Simulation summary

formula & space group & system & functional & remark & result & expt. \\
\hline
MnNa$_3$H$_6$ & R$\bar{3}$ & under biaxial strain of -1.2% in the (11$\bar{2}$0) plane & HSEsol & - & max. atomic spin moment m$_s$ 1.715 Bohr magnetons; strain-induced change in total energy 0.452 meV/atom; ⟨σ$_∥$⟩ (tension positive) -0.842 GPa & - \\
SnVS$_2$Se$_2$ & P$\bar{3}$m1 & under biaxial strain of +2% in the (0001) plane & HSEsol & - & max. atomic spin moment m$_s$ 1.431 Bohr magnetons & - \\
ScGdO$_2$ & R$\bar{3}$m & under 12 GPa pressure & MGGAC & - & max. atomic spin moment m$_s$ 6.785 Bohr magnetons & - \\
Ga$_3$GdO$_6$ & R3 & +2.4% strain along [0001], no Poisson relaxation & RS-DDH & - & max. atomic spin moment m$_s$ 6.842 Bohr magnetons & - \\
VSc$_3$O$_4$Br$_4$ & Fmm2 & - & HISS & - & max. atomic spin moment m$_s$ 1.678 Bohr magnetons & - \\
Mn$_3$Ge$_4$S$_3$Se$_4$ & R3m & - & r²SCAN & not the ground state & max. atomic spin moment m$_s$ 4.634 Bohr magnetons & - \\
InCrCu$_2$O$_4$ & C2/m & - & PBEsol+U & not the ground state & max. atomic spin moment m$_s$ 2.782 Bohr magnetons & - \\
LaMnNbO6 & P312 & - & HSE06 & - & max. atomic spin moment m$_s$ 2.749 Bohr magnetons & - \\
ErKTe$_2$ & R$\bar{3}$m & - & HISS & - & max. atomic spin moment m$_s$ 3.013 Bohr magnetons & - \\
MnBa$_2$TeO$_6$ & Fm$\bar{3}$m & (001) plane strained biaxially by +1.5%, remaining dimensions unchanged & PBE0 & not the ground state & max. atomic spin moment m$_s$ 4.444 Bohr magnetons; strain-induced change in total energy 5.247 meV/atom; ⟨σ$_∥$⟩ (tension positive) 3.851 GPa & unstrained MnBa2TeO6 (Fm-3m): ordered moment 4.34 μB (for Mn, 2.1 K, neutron powder diffraction) \\
HfMn2O6 & P-31m & - & DD-RSH-CAM & not the ground state & max. atomic spin moment m$_s$ 2.928 Bohr magnetons & - \\
ZnCoSr$_2$O$_2$Se$_2$ & P3m1 & under uniaxial strain of -0.5% in the [11$\bar{2}$0] direction & v2-sregTM & not the ground state & max. atomic spin moment m$_s$ 2.439 Bohr magnetons & - \\
ZrMnAu$_2$Se$_4$ & Fmm2 & - & PBEsol+U & - & max. atomic spin moment m$_s$ 4.443 Bohr magnetons & - \\
Cu$_3$BaO$_4$ & Cmmm & under uniaxial strain of +4.5% in the [001] direction & sX-LDA & doubtful & max. atomic spin moment m$_s$ 0.777 Bohr magnetons & - \\
CuCl$_3$ & C2/m & under uniaxial strain of -1.2% in the [001] direction & PBEsol+D3(BJ) & - & max. atomic spin moment m$_s$ 0.646 Bohr magnetons & - \\
V$_2$K$_2$Br$_5$Cl & Amm2 & - & HSE06 & not the ground state & max. atomic spin moment m$_s$ 2.637 Bohr magnetons & - \\
RuLu$_2$LiO$_6$ & P2$_1$/c & under uniaxial strain of -2.4% in the [010] direction & HISS & - & max. atomic spin moment m$_s$ 1.929 Bohr magnetons; strain-induced change in total energy 3.593 meV/atom; uniaxial stress (+ tensile, − compressive) -4.424 GPa & - \\
NdCsS$_2$ & P6$_3$/mmc & - & PBEsol+U & - & max. atomic spin moment m$_s$ 2.968 Bohr magnetons & - \\
nickel carbodiimide & R$\bar{3}$m & under biaxial strain of -4.5% in the (0001) plane & r²SCAN+rVV10 & - & max. atomic spin moment m$_s$ 1.460 Bohr magnetons; strain-induced change in total energy 27.88 meV/atom; ⟨σ$_∥$⟩ (tension positive) -10.92 GPa & - \\
copper metavanadate & P$\bar{1}$ & - & SCAN+rVV10 & - & max. atomic spin moment m$_s$ 0.683 Bohr magnetons & ordered moment 0.72 μB (triclinic, for Cu, 0 K, powder neutron diffraction with NMR extrapolation) \\
InMnAgTe$_3$ & P1 & under biaxial strain of -3% in the (100) plane & r²SCAN+rVV10 & - & max. atomic spin moment m$_s$ 4.428 Bohr magnetons & - \\
copper selenite & P$\bar{1}$ & - & HSE06+D3(BJ) & not the ground state & max. atomic spin moment m$_s$ 0.727 Bohr magnetons & CuSeO3 (monoclinic, P21/c): ordered moment 0.73 μB (for Cu, 1.5 K, neutron diffraction) \\
CrCdAlF6 & P312 & on the lattice of CrCdInF6 & LDA & doubtful: it relaxed to a cell whose proportions differ from the given one's by over 8% & max. atomic spin moment m$_s$ 2.967 Bohr magnetons & - \\
wolframite-type nickel tungstate & - & (100) plane strained biaxially by +3%, remaining dimensions unchanged & PBEsol & not the ground state & max. atomic spin moment m$_s$ 1.559 Bohr magnetons; strain-induced change in total energy 23.41 meV/atom; ⟨σ$_∥$⟩ (tension positive) 11.22 GPa & NiWO4 (P2/c): ordered moment 2.25 μB (for Ni, by neutron diffraction, on a single crystal) \\